DFT results

| Compound | Space group | System | Method | Remark | Result | measured |
|---|---|---|---|---|---|---|
| cubic Mn₃Al | #225 | - | PET-OMat-S (machine-learned potential) | not the ground state | volume 11.9 Å³ per atom | - |
| cubic CdSe | #225 | - | r²SCAN+D4 | - | volume 22.8 Å³ per atom | CdSe (P63mc): volume = 28.05 Å³/atom (diffraction) |
| cubic Cs₂CuInI₆ | #225 | - | GGA-PBE | - | density 4.893 g/cm³; mean distance to the nearest neighbour 3.142 Å; lattice constant a 11.78 Å; mean distance from the In site to its 6 nearest neighbours 3.027 Å | - |
| tetragonal VOF₃ | #76 | - | HSEsol | - | calculated band gap 4.95 eV | - |
| 3C-SiC | #216 | external pressure of 12 GPa | non-SCC DFTB (tight binding) | - | volume 10.0 Å³ per atom | SiC (F-43m) at ambient pressure: volume = 10.35 Å³/atom (diffraction) |
| hexagonal AuInO₂ | #194 | +2.4% axial strain in the [112̄0] direction | GGA-PBEsol | doubtful | density of states within about 0.2 eV of the Fermi level 0.062 states/eV per atom | - |
| cubic MgGdFe₄ | #216 | - | PET-OMat-S (machine-learned potential) | not the ground state | shear modulus (Hill average) 47.46 GPa; Young's modulus (Hill average) 111.8 GPa; elastic constant C11 110.5 GPa; elastic constant C12 31.39 GPa; elastic constant C44 53.59 GPa; Poisson's ratio (Hill average) 0.177 | - |
| tetragonal ScCu₂ | #139 | - | GGA-PBE | - | volume 15.1 Å³ per atom | - |
| tetragonal Zr₂Au | #139 | - | GGA-PBEsol | doubtful | density of states within about 0.2 eV of the Fermi level 0.531 states/eV per atom | - |
| CdZnNb2S7 | C2 | - | GGA-PBEsol | - | calculated smallest direct gap 0.655 eV | - |
| hexagonal WPtS₄ | #187 | +2% equibiaxial strain in (0001) | r²SCAN+rVV10 | - | density of states within about 0.2 eV of the Fermi level 0.449 states/eV per atom | - |
| omega-phase Ti | - | - | GGA-PBE | - | volume 17.2 Å³ per atom | Ti (P63/mmc): volume = 17.64 Å³/atom (diffraction) |